Calculated properties

According to DFT-LDA, PbSi5C5Sn in P3m1 (+1.6% biaxial strain in the (0001) plane, other dimensions held) has a near-Fermi-level density of states (DOS, window half-width ≈ 0.4 eV) of 0.141 states/eV per atom.
According to GGA-PBEsol, tetragonal KScTi<sub>2</sub>O<sub>6</sub> (potassium scandium titanium oxide) in I-42m, no. 121 (at a pressure of 12 GPa) has a CBM effective mass of 1.19 m_0.
According to MACE-MPA-0+D3(BJ) (machine-learned potential), rhombohedral ordered Al<sub>1.5</sub>Ga<sub>0.5</sub>S<sub>3</sub> in R3, no. 146 has a cell volume per atom of 17.3 Å^3/atom.
When unstrained ZnO (P63mc) is measured, the highest zone-centre phonon is 551.7 cm⁻¹ (single crystal, 10 K, inelastic neutron scattering). At the GGA-PBE level, rock-salt zinc monoxide in Fm-3m, no. 225 ((111) biaxial strain, ε<sub>∥</sub> = +2%, ε<sub>⊥</sub> = 0) (remark: without LO-TO splitting) shows a highest optical phonon frequency at Γ of 170 cm-1.
At the PBE+D3 level, rhombohedral Mg<sub>3</sub>Zn<sub>4</sub>O<sub>7</sub> (magnesium zinc oxide) in R3m, no. 160 (ordered R3m structure with 14% unlike-atom pairs) shows an E<sub>f</sub> of -1.92 eV per atom.
When IrO2 (P42/mnm) is measured, the formation enthalpy is -57.4 kcal/mol (298 K). According to MACE-MPA-0 (machine-learned potential), fluorite iridium(IV) oxide in Fm-3m, no. 225 has an E<sub>f</sub> of -0.57 eV per atom.
At the DFT-LDA level, WMo4 in I4/m (+0.5% biaxial strain in the (100) plane) shows a near-Fermi-level density of states (DOS, window half-width ≈ 0.2 eV) of 0.572 states/eV per atom, a ΔE vs. the undeformed cell of 0.969 meV/atom and a direction-averaged in-plane stress σ<sub>ip</sub> (positive for tension) of 2.554 GPa.
According to PBE+D3(BJ), rhombohedral InGaSe<sub>3</sub> (indium gallium selenide) in R-3, no. 148 has a cell volume per atom of 23.8 Å^3/atom.
According to LAK, orthorhombic Pd<sub>12</sub>Sn<sub>3</sub>Sb (palladium tin antimonide) in Pmm2, no. 25 (remark: doubtful: it includes the strain energy of another functional's geometry) has an E<sub>f</sub> of -0.35 eV per atom.
At the r²SCAN level, a two-dimensional (2D) nanosheet of Nb<sub>2</sub>CS<sub>2</sub> (uniaxially strained by +2% along a shortest lattice vector) shows a work function of 5.73 eV.
At the GGA-PBEsol level, rhombohedral Ba<sub>2</sub>SrSeO<sub>6</sub> in R-3, no. 148 (in the unit cell of Ba<sub>2</sub>SrTeO<sub>6</sub>) shows a lowest optical phonon frequency at Γ (imaginary shown as negative) of 49.01 cm-1, an orientationally averaged electronic relative permittivity ε<sub>r</sub>,∞ of 4.170, a n<sub>avg</sub> (long-wavelength limit, mean over directions) of 2.042 and an optical birefringence (extraordinary minus ordinary) of 0.001.
At the SevenNet-l3i5 (machine-learned potential) level, tetragonal ordered AlP<sub>0.5</sub>Sb<sub>0.5</sub> in P-4m2, no. 115 shows a B<sub>0</sub> of 62 GPa.
According to HSE06+D3(BJ), Au2ClBr in P4/mmm has a calculated electronic band gap of 0.00 eV.
At the GGA-PBEsol level, trigonal Li<sub>2</sub>AuCl<sub>3</sub> (lithium gold chloride) in P-3m1, no. 164 shows an E<sub>f</sub> of -1.15 eV per atom.
According to GGA-PBEsol, monoclinic Y<sub>2</sub>GeSiO<sub>7</sub> in Cm, no. 8 (-1% axial strain in the [001] direction) has a CBM effective mass of 0.47 m_0.
At the r²SCAN level, Mg2STe in P4/mmm (at 2 GPa) shows a CBM effective mass of 0.28 m_0.
According to GGA-PBEsol, Li2SbVO6 in R-3 (on the lattice of Li2SbNbO6) has a lowest optical phonon frequency at Γ (imaginary shown as negative) of 58.47 cm-1.
At the GGA-PBEsol level, rhombohedral Li<sub>2</sub>ZrWO<sub>6</sub> (lithium zirconium tungsten oxide) in R3, no. 146 (-1.5% (0001) biaxial strain) (remark: doubtful: the result may have an error that comes from the set-up or the analysis) shows a CBM effective mass of 3.07 m_0.
At the PBE+U level, triclinic V<sub>8</sub>TlO<sub>13</sub> (vanadium thallium oxide) in P1, no. 1 shows an E<sub>f</sub> of -2.38 eV per atom.
At the MS2 level, monoclinic In<sub>4</sub>Ga<sub>3</sub>As<sub>3</sub>Sb<sub>4</sub> in Cm, no. 8 (at a pressure of 1.5 GPa) (remark: doubtful: the gap is so narrow that the bands may be crossed or inverted) shows a calculated electronic band gap of 0.03 eV.
At the MACE-MPA-0 (machine-learned potential) level, orthorhombic ordered Cd<sub>0.5</sub>Zn<sub>0.5</sub>SnO<sub>2</sub> in Imm2, no. 44 (remark: without LO-TO splitting) shows a highest optical phonon frequency at Γ of 516 cm-1.
According to PET-MAD-S 1.6 (machine-learned potential), rhombohedral Li<sub>4</sub>AgI<sub>5</sub> (lithium silver iodide) in R-3m, no. 166 has an elastic constant C<sub>44</sub> of 13.83 GPa, a Poisson's ratio (Voigt–Reuss–Hill average) of 0.245, a longitudinal sound velocity v<sub>l</sub> (polycrystalline) of 3.039 km/s, a shear sound speed (polycrystalline) of 1.766 km/s and a Debye characteristic temperature from elastic data of 193.7 K.
According to GGA-PBE, LaScTa₂S₈ in No. 8 has a cell volume per atom of 24.6 Å^3/atom.
At the HSEsol level, monoclinic H<sub>2</sub>YGaO<sub>4</sub> in Pm, no. 6 (-3% (001) biaxial strain) shows a calculated E<sub>g</sub>^dir of 5.094 eV.
According to MACE-MPA-0 (machine-learned potential), LiDyPCl in R3m (remark: doubtful: it includes the strain energy of another functional's geometry) has an E<sub>f</sub> of -1.47 eV per atom.
At the PBE+D3(BJ) level, trigonal MoSeTe in P-3m1, no. 164 (-1.2% (0001) biaxial strain) (remark: without LO-TO splitting) shows a highest optical phonon frequency at Γ of 325 cm-1.
Experimentally, unstrained AlN (wurtzite, P63mc) has a band gap of 6.2 eV (300 K, direct). At the GW (G0W0@PBE) level, AlN (aluminium nitride) (+1.5% [11-20] uniaxial strain, lateral dimensions fixed) shows a calculated electronic band gap of 5.60 eV.
At the CHGNet 0.3.0 (machine-learned potential) level, CaFe2ZrO6 in R3 (remark: doubtful: it relaxed to a cell whose proportions differ from the given one's by over 8%) shows a lowest optical phonon frequency at Γ (imaginary shown as negative) of 126.9 cm-1.
At the r2SCAN+D3(BJ) level, orthorhombic ordered InP<sub>0.4</sub>As<sub>0.6</sub> in Imm2, no. 44 shows a CBM effective mass of 0.03 m_0.
At the r²SCAN level, trigonal Cd<sub>4</sub>Hg<sub>2</sub>SSe<sub>5</sub> in P3m1, no. 156 (+0.5% axial strain in the [0001] direction) shows a cell volume per atom of 28.6 Å^3/atom.
Experimentally, NaNiO2 (C2/m) has a volume of 9.98 Å³/atom (diffraction). At the SevenNet-l3i5 (machine-learned potential) level, O3-NaNiO2 in R-3m shows a cell volume per atom of 10.3 Å^3/atom.
At the r²SCAN level, trigonal YAl<sub>5</sub>N<sub>6</sub> (yttrium aluminum nitride) in P-3m1, no. 164 (at a pressure of 12 GPa) shows a volume strain ε<sub>V</sub> of -4.393 %.